DFT results

Formula, Symmetry, System, Method, Remark, Result, experimental value
Sc2Ag2S3Se, "C2, No. 5", (001) in-plane biaxial strain of -1%, PBEsol0, -, calculated smallest direct gap 3.724 eV, -
TaW3Ru2, Cmmm, -, rVV10, -, density of states within about 0.2 eV of the Fermi level 1.048 states/eV per atom, -
InZnTi4C2, "P-6m2, No. 187", -, MACE-MPA-0 (machine-learned potential), -, shear modulus (Hill average) 71.67 GPa; Young's modulus (Hill average) 182.6 GPa; elastic constant C11 255.9 GPa; elastic constant C12 103.8 GPa; elastic constant C13 79.28 GPa; elastic constant C33 192.4 GPa, -
Ti2SSeTe2, "P3m1, No. 156", "ε_biax = -3.6% in the (0001) plane, all other strains zero", r²SCAN+rVV10, -, mean distance to the nearest neighbour 2.548 Å; shortest distance from S to its first shell of neighbours 2.383 Å; longest distance from S to its first shell of neighbours 2.383 Å, -
NbFr2OF5, "I4mm, No. 107", -, DD-r²SCANH, -, calculated smallest direct gap 9.249 eV, -
CaO2, Pna21, -3% biaxial strain in the (001) plane, r²SCAN+D3(BJ)-ATM, -, "energy relative to the unstrained cell 11.58 meV/atom; mean in-plane stress, positive in tension -5.035 GPa", -
BaCa3Se4, Pm-3m, -, r²SCAN, -, bulk modulus 47 GPa, -
LaTaO4, Cmc21, -1.5% biaxial strain in the (100) plane, HSE06, without LO-TO splitting, highest zone-center phonon frequency 857 cm⁻¹, "unstrained LaTaO4 (P21/c): highest zone-centre phonon 832 cm⁻¹ (polycrystal, 97.5% dense, infrared reflectivity fit)"
IrLaH6, "R-3m, No. 166", -, PBEsol, -, elastic constant C13 41.95 GPa; elastic constant C33 118.3 GPa; elastic constant C44 43.79 GPa; Poisson's ratio (Hill average) 0.233; longitudinal speed of sound in a polycrystal 4.238 km/s; transverse speed of sound in a polycrystal 2.502 km/s, -
Cd2Pb4S3Se3, "C2/m, No. 12", -, PET-OMat-S (machine-learned potential), -, lowest optical phonon at the zone centre (negative if imaginary) -47.72 cm⁻¹, -
BiRb2CsF6, "R3, No. 146", -, HSE06, -, elastic constant C33 21.10 GPa; elastic constant C44 8.77 GPa; Poisson's ratio (Hill average) 0.332; longitudinal speed of sound in a polycrystal 2.750 km/s; transverse speed of sound in a polycrystal 1.378 km/s; elastic Debye temperature 159.1 K, -
Ta2Co, I4/mcm, -3% biaxial strain in the (001) plane, PET-OMAD-S (machine-learned potential), -, lowest optical phonon at the zone centre (negative if imaginary) 101.3 cm⁻¹, -
SnInTlZnP4, "I-4, No. 82", -, HSE12s, -, energy of mixing from ZnIn2SnP4 and ZnTl2SnP4 in the I-42m structure 0.435 meV/atom, -
GaIrMg, "I4mm, No. 107", -, LDA, without LO-TO splitting, highest zone-center phonon frequency 330 cm⁻¹, -
AlB2-type Ga2Ba, "P6/mmm, No. 191", -, PBEsol, -, volume 27.8 Å³ per atom, -
GaCo3Mg2, "R-3m, No. 166", (0001) in-plane biaxial strain of -1%, PBEsol, -, net magnetic moment 0.61 μB per atom, -
AuCa2O2Br, "R-3m, No. 166", -, PBEsol, -, shear modulus (Hill average) 22.87 GPa; Young's modulus (Hill average) 61.13 GPa; elastic constant C11 99.16 GPa; elastic constant C12 50.74 GPa; elastic constant C13 37.32 GPa, -
InCdScO4, "R3m, No. 160", -, AM05, -, calculated smallest direct gap 1.297 eV, -
GaCoGe, "F-43m, No. 216", -, LDA, -, volume 14.1 Å³ per atom, -
Cu4Ni, "C2/m, No. 12", -, HISS, -, calculated band gap 0.00 eV, "Cu0.8Ni0.2 (alloy): band gap 0 eV (metallic, no gap)"
CsK2Br3, P-3m1, -, r²SCAN, -, calculated band gap 4.90 eV, -
Al2In2SbAs3, "Cm, No. 8", -, PBEsol, without LO-TO splitting, highest zone-center phonon frequency 345 cm⁻¹, -
Ga4Mn, "Im-3m, No. 229", at 4 GPa, MACE-MPA-0 (machine-learned potential), -, volume 17.1 Å³ per atom, -
CoMn, "Pm-3m, No. 221", (110) in-plane biaxial strain of +2.4%, MEAM (force field), -, volume 11.7 Å³ per atom, -